Compound & Space group & System & Method & Result & observed \\
\hline
Ti₃CN₂ & I4/mmm & at the lattice parameters of Hf₃CN₂ & LDA & DOS within ~0.2 eV of E_F 0.441 states/eV per atom & - \\
NiPtCoMn & Pmmm & ε_biax = -1.5% in the (001) plane & LDA & DOS within ~0.2 eV of E_F 1.177 states/eV per atom; average Fermi velocity 2.632 10⁵ m/s; spin polarisation of the electronic states near the Fermi level 39.03 %; largest local magnetic moment (spin contribution) 2.582 Bohr magnetons & - \\
Ni₅CoFe₂ & Pmmm & -2.4% equibiaxial strain in (100), other strain components zero & WC & DOS within ~0.2 eV of E_F 0.614 states/eV per atom; spin polarisation of the electronic states near the Fermi level -53.81 %; largest local magnetic moment (spin contribution) 2.687 Bohr magnetons & - \\
Y4Sb2O & I4/mmm & - & LAK & DOS within ~0.2 eV of E_F 0.421 states/eV per atom & - \\
NbHfLaKO₆ & F4̄3m & - & PBE & DOS within ~0.2 eV of E_F 0.270 states/eV per atom & - \\
MoSi2-type CuHf₂ & - & at the lattice parameters of Hf₂Pd & PBE & DOS within ~0.2 eV of E_F 0.589 states/eV per atom; average Fermi velocity 3.629 10⁵ m/s & - \\
LaLiGeP₂ & Pmmm & at the lattice parameters of LiLaSnP₂ & r²SCAN & DOS within ~0.2 eV of E_F 0.296 states/eV per atom & - \\
VNbN₂ & Pmm2 & ε_biax = +2.25% in the (001) plane & LDA & DOS within ~0.2 eV of E_F 0.133 states/eV per atom & - \\
1T-PtTe₂ & - & - & SCAN & DOS within ~0.2 eV of E_F 0.395 states/eV per atom & - \\
Ru₃Mn₃Ge₂ & Amm2 & at the lattice parameters of Mn₃Co₃Ge₂ & PW91 & DOS within ~0.2 eV of E_F 0.957 states/eV per atom; spin polarisation of the electronic states near the Fermi level 12.80 %; largest local magnetic moment (spin contribution) 1.970 Bohr magnetons & - \\
C1b MnNiSb & - & - & r²SCAN & DOS within ~0.2 eV of E_F 0.243 states/eV per atom; average Fermi velocity 8.499 10⁵ m/s; spin polarisation of the electronic states near the Fermi level 75.96 %; largest local magnetic moment (spin contribution) 3.792 Bohr magnetons & ordered moment = 3.79 μB (for Mn, 15 K, polarized neutron scattering) \\
InBAsSb & Pmm2 & - & PBEsol & DOS within ~0.2 eV of E_F 0.459 states/eV per atom; average Fermi velocity 6.423 10⁵ m/s & - \\
WReS₄ & P6̄m2 & at the lattice parameters of TaWS₄ & LDA & DOS within ~0.2 eV of E_F 0.602 states/eV per atom; largest local magnetic moment (spin contribution) 0.043 Bohr magnetons & - \\
PtRu & P6̄m2 & pressurized to 8 GPa & SCAN & DOS within ~0.2 eV of E_F 1.272 states/eV per atom; average Fermi velocity 3.848 10⁵ m/s & - \\
Mo2AlC MAX phase & P63/mmc & - & LDA & DOS within ~0.2 eV of E_F 0.510 states/eV per atom & - \\
NaLiMn2S4 & Pm & - & LAK & DOS within ~0.2 eV of E_F 0.530 states/eV per atom; spin polarisation of the electronic states near the Fermi level 100 %; largest local magnetic moment (spin contribution) 4.021 Bohr magnetons & - \\